Simulation summary

formula & symmetry & system & method & remark & result & observed \\
\hline
Ga2Sn2Bi & I4/mmm & neutral Bi vacancy, 25-atom cell & DFT (r2SCAN) & - & mean radial shift ⟨Δr⟩ of the defect's first neighbours (negative if inward) 0.167 Å; displacement d$_{max}$ of the most displaced host atom 0.387 Å & - \\
cubic Nb$_{11}$W$_{5}$ & Pm$\bar{3}$m, No. 221 & neutral Nb vacancy (V$_{Nb}$) (next to 3 Nb and 5 W), 32-atom cell, W-rich & r2SCAN+SOC & doubtful: it includes the strain energy of another functional's geometry & energy of formation 3.9 eV & - \\
orthorhombic CaMg$_{5}$Ag$_{2}$ (100) surface & Immm, No. 71 & 9.0 Å film & rMS-RPBEl & - & electronic DOS in a window of about ±0.2 eV centered on the Fermi energy 0.617 states/eV per atom & - \\
MnFe$_{3}$Co & - & (010) film, about 8 Å thick (on the ordered crystal's own axes), with Pd for the outermost Mn & HISS & - & magnetic moment 2.6 μB per atom & - \\
IrCo3Te8 & C2/m & - & r2SCAN+rVV10 & - & enthalpy of formation -0.2 eV atom⁻¹ & - \\
BaCu4As2 & R-3m & - & DFT (r2SCAN) & - & electronic DOS in a window of about ±0.4 eV centered on the Fermi energy 0.244 states/eV per atom & - \\
IrAgCu2Al4 & P3m1 & neutral Al-on-Ag antisite, 32-atom cell & DFT (PBEsol) & - & electronic DOS in a window of about ±0.4 eV centered on the Fermi energy 0.244 states/eV per atom & - \\
monoclinic Ba$_{5}$BiSbO$_{2}$ & Cm, No. 8 & - & DFT (PBEsol) & - & CBM effective mass 0.73 m_e & - \\
GaAl3As3Sb & P3m1 & neutral As vacancy (next to 3 Al and 1 Ga), 32-atom cell, from the pure elements & hybrid DFT (HSE06) & doubtful: it includes the strain energy of another functional's geometry & energy of formation 4.2 eV & - \\
monoclinic In$_{5}$Ga$_{2}$P$_{2}$As$_{5}$ & Cm, No. 8 & Ge at the P position (Ge$_{P}$) (next to 1 Ga and 3 In), 1 in 6 & hybrid DFT (HSE06) & - & substitution energy E$_{sub}$ 1.9 eV & - \\
Rb2ZrF6 & P-3m1 & S substituting for F, 1 in 18 & hybrid DFT (HSE06) & - & lattice parameter a 6.418 Å; lattice constant c 5.100 Å; avg. dopant–NN distance 2.609 Å; volume change per atom 9.294 % & - \\
rocksalt yttrium phosphide & Fm$\bar{3}$m, No. 225 & S at the P position (S$_{P}$), 1 in 16 & DFT (r2SCAN) & - & substitution energy E$_{sub}$ -1.6 eV & - \\
Fe3Pt & Pm-3n & W substituting for Fe, 1 in 24 & DFT (r2SCAN) & - & lattice parameter a 4.736 Å; average distance from the dopant site to its 14 nearest neighbors 2.769 Å; volume change per atom 0.808 % & - \\
orthorhombic Ga$_{6}$PSb$_{5}$ & Pmm2, No. 25 & Cd at the Ga position (Cd$_{Ga}$) (site 3 of 4), 1 in 24 & DFT (r2SCAN) & - & lattice parameter a 4.252 Å; cell length b 12.84 Å; lattice constant c 6.019 Å; average distance from the dopant site to its 4 nearest neighbors 2.733 Å; volume change per atom 0.578 % & - \\
monoclinic Ni$_{2}$Pt$_{2}$TiSi$_{3}$ & P2, No. 3 & - & HSE03 & - & calculated bandgap 0.0 eV & - \\
hexagonal Y$_{2}$Co$_{12}$P$_{7}$ & P$\bar{6}$, No. 174 & S at the P position (S$_{P}$) (site 1 of 3), 1 in 14 & PET-OMat-S (machine-learned potential) & - & substitution energy E$_{sub}$ 0.8 eV & - \\
RuB (ruthenium monoboride) & - & (10-10) film, about 12 Å thick & DFT (PBEsol) & - & lattice parameter a 2.837 Å; cell length b 5.734 Å; avg. NN distance r$_{NN}$ 2.125 Å; thickness d from the bottommost to the topmost atom 10.98 Å & - \\
tetragonal Ba$_{3}$Ir$_{4}$In$_{4}$ & I$\bar{4}$2m, No. 121 & neutral Ba vacancy (V$_{Ba}$), 33-atom cell & DFT (PBEsol) & - & electronic DOS in a window of about ±0.4 eV centered on the Fermi energy 0.671 states/eV per atom & - \\
orthorhombic Sc$_{2}$GaTe (110) surface & Cmcm, No. 63 & 8.0 Å film & DFT (r2SCAN) & - & surface energy 1.3 J/m² & - \\
tetragonal V$_{4}$CrIr$_{5}$ & P4/mmm, No. 123 & - & hybrid DFT (HSE06) & - & calculated bandgap 0.0 eV & - \\
tetragonal VSn & I4/mmm, No. 139 & - & DFT (r2SCAN) & - & electronic DOS in a window of about ±0.2 eV centered on the Fermi energy 0.730 states/eV per atom; average v$_{F}$ 3.143 10⁵ m/s & - \\
enargite Cu$_{3}$AsS$_{4}$ & - & Ti at the As position (Ti$_{As}$), 1 in 4 & DFT (r2SCAN) & - & calculated width of the largest electronic gap close to E$_{F}$ 0.479 eV; calculated energy gap between occupied and unoccupied states 0.000 eV & undoped Cu3AsS4 (Pmn21): band gap 1.24 eV \\
orthorhombic KHgC$_{2}$N$_{2}$I & Cmcm, #63 & Rb-for-K substitution, substitution level 1/6 & DFT (r2SCAN) & - & substitution energy E$_{sub}$ -0.1 eV & - \\
AlB2-type scandium diboride & P6/mmm, No. 191 & - & DFT-LDA & - & electronic DOS in a window of about ±0.2 eV centered on the Fermi energy 0.318 states/eV per atom; average v$_{F}$ 5.901 10⁵ m/s & - \\